First-principles data

HSE06 hybrid DFT predicts that MgZnSi2O6 (C2/c) has a lattice constant a of 9.745 Å, a lattice constant b of 9.145 Å, a lattice constant c of 5.304 Å, a density of 3.644 g/cm³, a mean distance to the nearest neighbour of 1.693 Å and a β of the conventional cell of 111.2 °.
DFT-LDA gives the (001) facet of MnAsSe (P21/c) (film 8.0 angstroms in thickness) a work function of 5.05 eV.
r2SCAN meta-GGA gives La2NiO4 (Cmce) a lattice constant a of 5.469 Å, a lattice constant b of 12.43 Å and a lattice constant c of 5.618 Å. Experiment gives La2NiO4 (Cmce) a = 5.432, b = 12.488, c = 5.528 Å (diffraction, on the paper's own axes).
DFT (PBEsol) gives the (001) facet of BaCaSn (Pnma) (film 19.1 angstroms in thickness) an ionization energy of 2.46 eV.
r2SCAN meta-GGA gives a (11-20) film of IrCo2Ni (about 8 Å thick, with Pt for the outermost Co) a net magnetic moment of 1.06 μB/atom.
HSE06 hybrid DFT gives the (110) facet of Hf2FeIn (P4/mmm) (film 4.3 angstroms in thickness) a calculated band gap of 0.00 eV.
r2SCAN meta-GGA gives the (100) facet of ordered Hf0.5Ti0.5B2 (I-4m2) (film 9.5 angstroms in thickness) a calculated band gap of 0.00 eV.
r2SCAN+rVV10 gives a neutral vacant C site (next to 1 Ta and 5 Ti) in TaTi4C5 (I4/m) (30-site supercell, all Δμ = 0 relative to the elemental phases) a formation energy of 0.96 eV.
r2SCAN meta-GGA predicts that a neutral vacant Cd site (site 4 of 6) in ordered Cd0.75Zn0.25S0.125Se0.875 (P3m1) (calculated in a cell of 48 atoms) has a mean outward shift of the defect site's first shell of neighbours of -0.241 Å and a largest shift of a host atom of 0.275 Å.
MEAM (force field) predicts that Mn8Co (I4/mmm) (remark: not the ground state) has a bulk modulus of 143 GPa.
r2SCAN meta-GGA gives the (010) facet of Rb2HOBr (P21/m) (film 8.8 angstroms in thickness) a surface energy of 0.24 J/m2.
HSE06 hybrid DFT gives Au3Ag3In2 (P3m1) (remark: doubtful: it includes the strain energy of another functional's geometry) a formation energy of 0.04 eV/atom.
MACE-MPA-0 (machine-learned potential) gives Sb on the S site (site 1 of 7) in ordered TaSnS3.5Se0.5 (P3m1) (substitution level 1/28) (remark: doubtful: it includes the strain energy of another functional's geometry) a substitution energy of 1.84 eV.
HSE06 hybrid DFT predicts that a neutral vacant C site in Y8C3NS4 (R-3m) (calculated in a cell of 32 atoms) has a density of states within about 0.4 eV of the Fermi level of 0.222 states/eV per atom.
BEEF-vdW gives Pb on the Sn site (7-fold site) in Pt3Sn4 (R-3m) (x_Pb = 25%) a density of states within about 0.4 eV of the Fermi level of 0.399 states/eV per atom.
DFT (PBEsol) predicts that a neutral Zn antisite on the vanadium site in V2Ir3Zn (P4/mmm) (calculated in a cell of 24 atoms) has a density of states within about 0.4 eV of the Fermi level of 0.738 states/eV per atom.
r2SCAN meta-GGA predicts that Mg2AuAl (Fmmm) has a volume of 17.7 Å³/atom.
HSEsol gives a thin film exposing the (001) face of ZrMnGe (≈14-Å-thick layer with the outermost Zr substituted by Ti, indices in the ordered crystal's lattice basis) a calculated band gap of 0.00 eV.
HSE06+D3(BJ) predicts that OsOCl2 (Immm) (remark: doubtful) has a calculated band gap of 0.54 eV.
r2SCAN meta-GGA gives the (101) facet of Mo4BSi (P4/mcc) (film 9.2 angstroms in thickness) a density of states within about 0.2 eV of the Fermi level of 0.537 states/eV per atom.
r2SCAN meta-GGA predicts that Ta3Si (P1) has a density of states within about 0.4 eV of the Fermi level of 0.604 states/eV per atom.
HSE06 hybrid DFT predicts that V substituting for Nb in LaNb2Al4 (I4/mmm) (1 in 8) has a density of states within about 0.4 eV of the Fermi level of 0.559 states/eV per atom.
HSE06 hybrid DFT gives a neutral vacant Se site in NiSeO3 (Pnma) (calculated in a cell of 40 atoms) (remark: not the ground state) a mean outward shift of the defect site's first shell of neighbours of 0.062 Å and a largest shift of a host atom of 0.317 Å.
DFT (PBEsol) predicts that the (100) facet of BaInGa2Ge (C2) (film 7.2 angstroms in thickness) has a mean distance to the nearest neighbour of 2.789 Å, a distance between the film's outermost nuclei of 5.293 Å and a shortest distance between two atoms of 2.548 Å.